Computed values

* cubic BaCl2 (Fm-3m): DFT (PBEsol) atomic volume 31.6 Å³/atom; vs observed: volume = 32.95 Å³/atom (diffraction)
* AuHg (P6₃/mmc, #194), in the unit cell of AuSn: DFT-LDA DOS near E_F (about ±0.2 eV) 0.243 states/eV per atom, mean Fermi speed 11.49 10⁵ m/s